## MgAl2C2(0001) with a ZnGeO3(0001) overlayer
r²SCAN+rVV10 results
work of separation: 1.06 J/m²
shortest distance across: 2.12 Å
interface dipole: 0.333 eV

## B1 TaC
DFT (r2SCAN) results
volume: 11.1 Å³ per atom
experimental value: volume = 11.04 Å³/atom (diffraction)